Computed values

Crystal & Symmetry & Case & Functional & Remark & Result & observed \\
\hline
In3GaSe2S2 & R3m & - & rev-vdW-DF2 & - & energy of formation -0.54 eV/atom & - \\
trigonal AgLaOSe & P3m1 & cell parameters taken from LaAgOTe & GGA-PBEsol & without LO-TO splitting & top optical phonon 279 cm-1 & - \\
fcc Cu & - & - & GGA-PBE & - & volume 11.9 Å³/atom & volume = 11.81 Å³/atom (diffraction) \\
trigonal Te & P3121 & - & LDA & - & volume 30.9 Å³/atom & volume = 33.99 Å³/atom (diffraction) \\